When Zn3CdS2Se2 in P3m1 is calculated with Stillinger-Weber (force field), the atomic volume is 22 Å3/atom.
When Co2SrP2 in I4/mmm (+1.6% axial strain in the [001] direction) is calculated with CHGNet 0.3.0 (machine-learned potential), the atomic volume is 17 Å3/atom. Experiment gives unstrained Co2SrP2 (I4/mmm) a volume of 16.71 Å³/atom (diffraction).
We ran PBEsol on SnHfC2O8 in I-4m2 (at a pressure of 1.5 GPa) and found that its orientationally averaged effective hole mass (harmonic average) is 2.063 m₀.
When Cr4AlCuS8 in F-43m (biaxially strained by -1.5% in the (001) plane) is calculated with PBE, the atomic volume is 17 Å3/atom.
We ran RPBE on CuCo2 in I4/mmm and found that its density of states within about 0.2 eV of the Fermi energy is 0.920 states/eV per atom, its mean carrier speed at the Fermi energy is 3.496 10⁵ m/s, its electron spin polarization in an energy window around E_F is -67.99 % and its highest spin magnetic moment among all atomic sites is 1.606 μ_B.
We ran LAK on CoPdCu in P-3m1 (-0.75% biaxial strain in the (0001) plane) and found that its magnetic moment per atom is 0.7 Bohr magnetons per atom.
When Li in Fm-3m (+3% biaxial strain in the (111) plane) is calculated with PET-MAD-S 1.6 (machine-learned potential), the atomic volume is 22 Å3/atom. When unstrained Li (Fm-3m) is measured, the volume is 21.35 Å³/atom (diffraction).
When MgNiTe2 in P-4m2 is calculated with MACE-MPA-0 (machine-learned potential), the ΔE_f is -0.4 eV/atom.
We ran PBEsol on Al3SbAs2 in P3m1 and found that its bulk modulus K is 64 GPa.
When Al2AsN in P4/mmm (-4.5% axial strain in the [100] direction) is calculated with r2SCAN, the density of states within about 0.2 eV of the Fermi energy is 0.115 states/eV per atom, the strain energy per atom is 22.84 meV atom⁻¹ and the axial stress under uniaxial loading (tensile positive) is -12.76 GPa.
When LaNd in R-3m is calculated with MACE-MPA-0 (machine-learned potential), the lowest zone-centre optic mode frequency (negative when imaginary) is 44.98 cm-1.
When Pb6S3SeTe2 in C2/m is calculated with LDA, the calculated bandgap energy is 0.2 eV.
When AsVS2Se2 in P3m1 is calculated with r2SCAN+rVV10, the magnetic moment per atom is 0.2 Bohr magnetons per atom.
When Cr2AgTe4 in Fd-3m is calculated with revTPSS, the magnetic moment per atom is 0.8 Bohr magnetons per atom.
When hexagonal diamond Sn in P63/mmc is calculated with PBE, the density of states at the Fermi level is 0.032 states/eV per atom.
When GeSi7C8 in P3m1 (-0.75% axial strain in the [0001] direction) is calculated with PBEsol, the calculated bandgap energy is 1.8 eV.
We ran PET-OMat-S (machine-learned potential) on NiCo5Ti4 in P4/mmm and found that its atomic volume is 13 Å3/atom.
When InAl3As4 in Amm2 is calculated with HSE03, the calculated min. direct gap is 1.811 eV.
We ran PBE on Sr4V3O10 in I4/mmm (+1% biaxial strain in the (001) plane) and found that its atomic volume is 12 Å3/atom.
When ScVC2 in R-3m (-0.75% biaxial strain in the (0001) plane) is calculated with PET-MAD-S 1.6 (machine-learned potential), the strain energy per atom is 1.826 meV atom⁻¹ and the half-trace of the in-plane stress tensor (compression negative) is -3.750 GPa.
We ran PBEsol on PbZrBa2O6 in P4/mmm (remark: doubtful) and found that its orientationally averaged effective hole mass (harmonic average) is 1.034 m₀.
When Cu2AgPt in P2/m (biaxially strained by +1% in the (001) plane) is calculated with PBE, the density of states within about 0.2 eV of the Fermi energy is 0.332 states/eV per atom and the mean carrier speed at the Fermi energy is 7.525 10⁵ m/s.
When Sn2SiC in P-6m2 is calculated with rev-vdW-DF2, the ΔE_f is 1.4 eV/atom.
When Mg2TlRbF6 in P4/mmm is calculated with LDA (remark: doubtful), the orientationally averaged effective hole mass (harmonic average) is 1.359 m₀.
When MoTl6 in Fm-3m is calculated with MACE-MPA-0 (machine-learned potential), the VRH shear modulus G is 6.60 GPa, the polycrystalline Young's modulus (Hill) is 18.57 GPa, the single-crystal elastic constant C11 is 38.63 GPa, the single-crystal elastic constant C12 is 30.38 GPa and the single-crystal elastic constant C44 is 9.05 GPa.
We ran PBEsol on GeSi3O8 in Cmmm (-1.6% biaxial strain in the (001) plane) and found that its unit-cell edge length a is 5.890 Å, its unit-cell parameter b is 5.937 Å, its c is 5.525 Å, its ρ is 4.897 g/cm³, its average distance from each atom to its closest neighbor is 1.782 Å and its minimum first-shell coordination distance d_min of Si is 1.766 Å.
We ran MACE-MPA-0 (machine-learned potential) on SnTi2Sr3O9 in P4/mmm and found that its ΔE_f is -3.0 eV/atom.
When cubic Na3SbSe4 in I-43m is calculated with PBE, the calculated bandgap energy is 0.9 eV.
When SnSiC2 in P3m1 is calculated with PBE+D3(BJ), the m_e* is 0.33 m₀.
We ran PBEsol on W3MoGeSi7 in Cm (+2.4% biaxial strain in the (001) plane) and found that its atomic volume is 14 Å3/atom.
When WTiV2O8 in P2/m (at 8 GPa) is calculated with revPBE, the density of states within about 0.4 eV of the Fermi energy is 0.445 states/eV per atom, the electron spin polarization in an energy window around E_F is 77.83 % and the highest spin magnetic moment among all atomic sites is 1.324 μ_B.
We ran r2SCAN on NbHfO4 in R-3m (remark: doubtful: it includes the strain energy of another functional's geometry) and found that its ΔE_f is -3.1 eV/atom.